Calculated properties

When Zr2Mo (space group P-3m1) is calculated with SevenNet-l3i5 (machine-learned potential), the formation energy from the elements is 0.1 eV/atom.
We ran r2SCAN on the Ag-Co compound Ag3Co (space group I4/mmm, #139) (remark: not the ground state) and found that its density of states N(E) averaged over approximately EF ± 0.2 eV is 0.322 states/eV per atom, its avg. Fermi velocity vF is 9.804 10⁵ m/s, its spin polarisation in the vicinity of the Fermi level is -16.52 % and its largest local magnetic moment (spin contribution) is 2.036 μ_B.
When the tantalum niobium cobalt germanide Ta3NbCo4Ge4 (space group P-43m, #215) ([110] axis strained uniaxially by +1%) is calculated with SG4, the strain-induced change in total energy is 1.257 meV per atom and the stress along the uniaxial loading direction (positive for tension) is 2.792 GPa.
We ran r2SCAN on SiO2 (space group C2/m, #12) and found that its mean atomic volume is 8 Å^3/atom. As measured, SiO2 (P3121) has a volume of 12.56 Å³/atom (diffraction).